First-principles data

Compound & Space group & Case & experimental value & Functional & Result \\
\hline
Ti$_3$C$_2$S & P6$_3$/mmc & - & - & r2SCAN+rVV10 & incompressibility 212 GPa \\
Tl$_3$S$_2$ & Pm & (11$\bar{2}$) facet & - & r2SCAN+rVV10 & surface energy σ 0.36 J/m^2 \\
Os$_2$AuBe$_3$ & P4/mmm & - & - & r2SCAN meta-GGA & shear modulus of elasticity 82 GPa; Young's modulus of elasticity 217 GPa \\
olivine-type Ca$_2$GeO$_4$ & - & - & Ca2GeO4 (cunyite, Pnma): thermal conductivity 0.03 W/(cm K) (298 K, Cr4+-doped laser crystal) & r2SCAN meta-GGA & lattice thermal conductivity along the a axis at 300 K from the Boltzmann transport equation with r2SCAN 5.14 W/m·K; κ$_L$ along b at 300 K (r2SCAN, phonon BTE) 7.97 W/m·K; r2SCAN BTE lattice thermal conductivity along c at 300 K 8.07 W/m·K; phonon mean free path at which the normalized cumulative κ$_L$ reaches 0.5 (BTE with r2SCAN, T = 300 K) 48.4 nm; r2SCAN-BTE orientationally averaged lattice thermal conductivity at 300 K in the isotopically pure limit 7.18 W/m·K; τ$_{4ph}$⁻¹/τ$_{tot}$⁻¹ for heat-carrying modes (r2SCAN-BTE, T = 300 K) 3.0 % \\
Ba$_2$VN$_3$ & Cmce & - & - & r2SCAN+rVV10 & atomic volume 18.2 Å3/atom \\
CdInPS & R3m & temperature: 300 & - & DFT (PBEsol) & κ$_L$ along the c axis at 300 K from the phonon BTE with PBEsol 17.21 W/m·K \\
InSbO4 & P21/c & - & - & r2SCAN meta-GGA & incompressibility 190 GPa \\
CaCd$_4$Te$_5$ & I$\bar{4}$m2 & - & - & r2SCAN+rVV10 & atomic volume 36.3 Å3/atom \\
MnAsO$_4$ & P2$_1$/c & - & - & r2SCAN+U & E$_f$ -1.69 eV atom⁻¹ \\
ThCr2Si2-type SrPd2Sb2 & I4/mmm & (116) surface & - & r2SCAN meta-GGA & surface energy σ 0.63 J/m^2 \\
HgPt2Te3 & P-3m1 & - & - & r2SCAN+rVV10 & calculated E$_{gap}$ 0.00 eV \\
LaMnInO5 & Pbam & - & - & r2SCAN+U & atomic volume 13.0 Å3/atom \\
AlTi$_7$N$_8$ & Fm$\bar{3}$m & - & - & r2SCAN+DMFT at 600 K with no U on the anions & ratio of DMFT to DFT optical spectral weight up to 0.5 eV 90 %; DMFT luminous transmittance of a 10 nm thick metallic film 73 %; flat-surface solar absorptivity calculated by DMFT 31.5 %; optical absorption coefficient α at λ = 5000 nm (DMFT) 53.9 per μm; reflectivity at 5000 nm (DMFT) 94 %; PM-phase bandgap E$_g$ in the DMFT calculation of optical spectra 0.0 eV \\
Si2Se & Cmcm & - & - & r2SCAN+D4 & atomic volume 22.9 Å3/atom \\
AlAsO$_3$ & R$\bar{3}$ & - & - & r2SCAN+D4 & shear modulus of elasticity 37 GPa; Young's modulus of elasticity 90 GPa \\
LaRuGe$_3$ & I4mm & - & - & r2SCAN meta-GGA & atomic volume 19.9 Å3/atom \\
As & Pm-3m & - & As (γ yellow): formation enthalpy 3.53 kcal/mol (298 K) & r2SCAN+rVV10 & E$_f$ 0.13 eV atom⁻¹ \\
PdTe2 & P-3m1 & - & plasma energy 4.5 eV (roughly, in the basal plane, at a low temperature, from the optical conductivity's spectral weight, on a single crystal) & the bands' velocities (r2SCAN, with PBEsol's spin-orbit correction) & Drude plasma frequency calculated with r2SCAN 4.96 eV \\
Y$_2$TeO$_6$ & P2$_1$2$_1$2$_1$ & - & - & a fit to the RPA's screening (on r2SCAN's bands) & range-separation parameter μ 1.43 Å⁻¹ \\
CdZn$_2$O$_3$ & Cmc2$_1$ & - & - & r2SCAN meta-GGA & shear modulus of elasticity 31 GPa; Young's modulus of elasticity 87 GPa \\
ErMn$_2$Ge$_2$ & I4/mmm & - & - & r2SCAN meta-GGA & shear modulus of elasticity 49 GPa; Young's modulus of elasticity 124 GPa \\
RbCu2TaSe4 & Ama2 & - & - & DD-RSH-CAM with spin-orbit coupling & calculated DD-RSH-CAM minimum direct gap minus fundamental gap 0.03 eV \\
MnGa2 & P4/mmm & - & - & r2SCAN+DMFT at 600 K with a fixed double counting, paramagnetic, with an assumed rate for phonons & ρ(T = 600 K) calculated within DMFT 137 μΩ-cm \\
Hf$_3$CS$_3$ & P2$_1$/m & - & - & r2SCAN, with independent particles & extinction coefficient k of the film at 365 nm 1.52; optical constant n of the film at a wavelength of 365 nm 2.46 \\